Simulation summary

| formula | symmetry | method | lattice parameter a [angstrom] | length of lattice vector c [angstrom] | expt. |
|---|---|---|---|---|---|
| chalcopyrite copper gallium disulfide | - | vdW-DF-cx | 5.310 | 10.521 | a = 5.351, c = 10.484 Å (chalcopyrite, single crystal, X-ray diffraction) |
| tetragonal ZnNd2BaO5 | I4/mcm | HSE06+D3 | 6.690 | 11.438 | a = 6.76, c = 11.546 Å (tetragonal, x-ray powder Rietveld refinement) |